r2SCAN+rVV10 predicts that the thallium promethium telluride TlPm$_4$Te$_3$ (Cmmm) has an atomic volume of 31 Å³/atom.
hybrid DFT (HSE06) predicts that Ni16ScTi7O32 (P-43m) has an atomic volume of 10 Å³/atom.
HSEsol gives the calcium silver mercury telluride Ca$_7$Ag$_{16}$HgTe$_{16}$ (C2/m) an atomic volume of 27 Å³/atom.
DFT (r2SCAN) predicts that the palladium thallium selenide Pd$_3$Tl$_2$Se$_2$ (R-3m) has an atomic volume of 21 Å³/atom.
HSEsol predicts that the calcium lanthanum aluminum oxide CaLaAlO$_4$ (I4mm) has an atomic volume of 12 Å³/atom.
Experiment gives MgAl2S4 (Pnma) a volume of 19.10 Å³/atom (diffraction). DFT (r2SCAN) predicts that MgAl2S4 (Imma) has an atomic volume of 19 Å³/atom.
r2SCANh predicts that chalcopyrite cadmium silicon arsenide (I-42d) has an atomic volume of 24 Å³/atom.
Experimentally, ZrTe3 (P21/m) has a volume of 28.95 Å³/atom (293 K, diffraction). optB88-vdW gives zirconium tritelluride (P2$_1$/m) an atomic volume of 30 Å³/atom.